Calculated properties

When a neutral Ga antisite on the Sb site (next to 3 Al and 1 Ga) in Al5As4GaSb2 (#1) (24-atom cell, chemical potentials of the pure elements) is calculated with PBE (remark: doubtful: it includes the strain energy of another functional's geometry), the E_f is 1.49 eV. When Ti2WMoTe8 (P3m1) is calculated with rev-vdW-DF2, the cell parameter a is 3.617 angstrom and the cell length c is 27.74 angstrom. We ran PBEsol on a Br2Cl3K5(100) slab (#71) (9.0 Å slab) and found that its ionization energy is 5.75 eV. When selenium (Se) (#5) is calculated with PBE+D3(BJ), the calculated bandgap energy is 0.47 eV. When Se (hexagonal, P3121) is measured, the band gap is 1.77 eV. We ran EAM (force field) on the Fe-Co-Ni compound Fe7CoNi6 (#123) and found that its incompressibility is 139 GPa. We ran PBE+D3(BJ) on a zinc-blende GeSn(110) slab (6.5 Å slab, dangling bonds saturated with H) and found that its E_vac − E_CBM is 3.63 eV. We ran PBEsol on a (11-20)-oriented surface of strontium cerate (SrCeO3) (#156) (3.8 Å slab) and found that its calculated Eg^dir is 1.996 eV. When the (100) surface of matlockite-type SrFBr (P4/nmm) (4.2 Å film) is calculated with PBEsol, the ionization energy is 7.06 eV. When Al4As2Ga3InP6 (#8) is calculated with PET-OMAD-S (machine-learned potential), the arithmetic mean of the Voigt and Reuss shear moduli is 38.43 GPa, the polycrystalline Young's modulus (Hill) is 98.50 GPa, the maximum zone-centre phonon frequency ω_max of the modelled cell is 422.0 cm⁻¹, the mixing enthalpy with respect to Amm2 Ga2Al2P3As and Amm2 In2Al2P3As is 7.254 meV per atom, the Hill-averaged Poisson ratio is 0.281 and the empirically estimated Vickers hardness is 5.803 GPa. We ran r²SCAN on 2H-molybdenum ditelluride (remark: doubtful) and found that its hole effective mass mh* harmonically averaged over directions is 1.365 m0. When a fcc indium(001) slab (16.8 Å slab) is calculated with PBEsol (remark: doubtful), the density of electronic states g(E) within roughly 0.2 eV on either side of the Fermi level is 0.556 states/eV per atom. We ran PBE on a (100)-oriented surface of Mg-Hg compound MgHg2 (#139) (5.9 Å slab) and found that its mean distance to the closest neighbouring atom is 2.963 angstrom, its film thickness (nucleus to nucleus) is 4.253 angstrom and its separation of the closest pair of atoms is 2.907 angstrom. When wurtzite silicon carbide is calculated with PBEsol (remark: doubtful: it includes the strain energy of another functional's geometry), the enthalpy of formation is -0.27 eV atom⁻¹. Experimentally, SiC (phase not stated) has a formation enthalpy of -65.3 kJ/mol (298 K). When cubic antiperovskite BiCa3N is calculated with PBEsol, the maximum zone-centre phonon frequency ω_max of the modelled cell is 301.4 cm⁻¹. When a (100)-oriented surface of Fe-Ni compound FeNi6 (#12) (4.1 Å slab) is calculated with LDA, the WF is 4.90 eV. When Se substituting for Te in MoSTe (P-3m1) (1 in 8) is calculated with PBE+D3(BJ), the cell parameter a is 3.304 angstrom, the cell length c is 12.91 angstrom, the average distance from the dopant site to its 3 nearest neighbors is 2.534 angstrom and the relative change in volume per atom is -1.101 %. When thallium gallium telluride (TlGaTe2) (#140) is calculated with PET-OMAD-S (machine-learned potential), the enthalpy of formation is -0.33 eV atom⁻¹. When neutral Li in an interstitial position in magnesium zinc oxide (MgZn3O4) (#6) (32-atom cell, chemical potentials of the pure elements) is calculated with SCAN (remark: doubtful: it includes the strain energy of another functional's geometry), the E_f is 0.22 eV. When germanium dioxide (GeO2) (#1) is calculated with PBEsol, the ⟨ε∞⟩ is 2.436 and the zero-frequency electronic refractive index (directional average) is 1.561. Experiment gives GeO2 (P42/mnm) an electronic permittivity of 4.1 (in the basal plane). Experiment gives GeO2 (amorphous) a refractive index of 1.61 (at 587.1 nm). When a (001)-oriented surface of titanium dioxide (TiO2) (#62) (13.5 Å slab) is calculated with optB88-vdW, the calculated Eg^dir is 2.732 eV. When bulk TiO2 (anatase, I41/amd) is measured, the smallest direct gap is 3.98 eV (experiment quoted from earlier work). We ran PET-MAD-S 1.6 (machine-learned potential) on an AsGa2P(11-20) slab (#156) (5.9 Å slab) and found that its E_surf is 0.72 J m-2. When PdNi4 (C2/m) is calculated with r²SCAN, the cell volume per atom is 11.5 Å³/atom. When a neutral O vacancy (site 3 of 4) in TaNbO5 (C2/m) (28-atom cell) is calculated with PBE, the maximum change in position of a host atom is 1.225 angstrom. We ran PBE+D3(BJ) on a neutral vacancy on the Se sublattice (next to 3 Nb) in niobium tungsten selenide (NbWSe4) (#187) (24-site supercell) and found that its density of electronic states g(E) within roughly 0.4 eV on either side of the Fermi level is 0.277 states/eV per atom.